[r2SCAN+rVV10] Cu4OI2 (Cm, #8): mean atomic volume = 20.7 Å³ per atom
[r2SCAN] L12 PdAu3: mean atomic volume = 16.8 Å³ per atom
[r2SCAN] Eu3Cu2Se4 (P3): mean atomic volume = 25.1 Å³ per atom
[r2SCAN+rVV10] SnRu2Se4 (Aea2, #41), without spin polarization: mean atomic volume = 20.8 Å³ per atom
[r2SCAN] BeCN2 (Pbcm, #57): mean atomic volume = 9.3 Å³ per atom
[r2SCAN+rVV10] MgGeBi2 (R-3m, #166): mean atomic volume = 26.9 Å³ per atom
[r2SCAN] Cd2Sc2O5 (C2/m, #12): mean atomic volume = 13.0 Å³ per atom
[r2SCAN] HfFeCu2 (P1, #1): mean atomic volume = 13.8 Å³ per atom
[r2SCAN] Li7AsO2 (Fd-3m, #227): mean atomic volume = 10.8 Å³ per atom
[r2SCAN+U] Ni6GeO8 (Fm-3m): mean atomic volume = 9.7 Å³ per atom
[rev-vdW-DF2] InAlS2 (I-4m2, #119): mean atomic volume = 22.7 Å³ per atom
[r2SCAN] Ca2Bi2(AsO4)(PO4)2Cl (P1, #1): mean atomic volume = 15.0 Å³ per atom
[r2SCAN+rVV10] NbFeNiAs (Pnma): mean atomic volume = 13.5 Å³ per atom
[r2SCAN] Mn3Fe3Si2P (P-62m, #189): mean atomic volume = 11.8 Å³ per atom
[r2SCAN] Ta4NiH5 (F222, #22): mean atomic volume = 9.6 Å³ per atom
[r2SCAN] Sr2YBiSe5 (C2/m): mean atomic volume = 31.4 Å³ per atom
[r2SCAN] Al10Ge2O19 (Cmc2_1, #36): mean atomic volume = 11.2 Å³ per atom
[r2SCAN] TiMoSi2 (Pmc21): mean atomic volume = 14.3 Å³ per atom
[r2SCAN] AlGe4 (I4_1/a, #88): mean atomic volume = 23.4 Å³ per atom
[r2SCAN] NiPd5Hg4 (P4/mmm, #123): mean atomic volume = 16.6 Å³ per atom
[r2SCAN] Cu4GeO4 (C2/m, #12): mean atomic volume = 11.2 Å³ per atom
[r2SCAN] HfW2 (P6_3/mmc, #194), without spin polarization: mean atomic volume = 18.2 Å³ per atom [experimental value: HfW2 (Fd-3m): volume 18.16 Å³/atom (diffraction)]
[r2SCAN+rVV10] Cu4OSe (Cmc21): mean atomic volume = 14.9 Å³ per atom
[r2SCAN+rVV10] Pt2Se (P-1, #2), without spin polarization: mean atomic volume = 17.7 Å³ per atom
[r2SCAN] Ti4B2N (Pmn2_1, #31): mean atomic volume = 11.3 Å³ per atom
[r2SCAN] Mo6Fe5BeB6 (P2_1/m, #11): mean atomic volume = 10.3 Å³ per atom
[r2SCAN+rVV10] YPd3Bi3 (Cm, #8): mean atomic volume = 23.6 Å³ per atom
[r2SCAN+U+rVV10] CoSbO2(PO4) (P2_1/c, #14): mean atomic volume = 11.3 Å³ per atom
[r2SCAN+rVV10] MgBeTe2 (P3m1, #156): mean atomic volume = 25.4 Å³ per atom
[HSE06] Ge2SiO6 (I-42d): mean atomic volume = 16.0 Å³ per atom
[r2SCAN] Cs2ZnPb (Cmcm): mean atomic volume = 45.3 Å³ per atom
[r2SCAN+rVV10] LaCBr (C2/m, #12): mean atomic volume = 25.2 Å³ per atom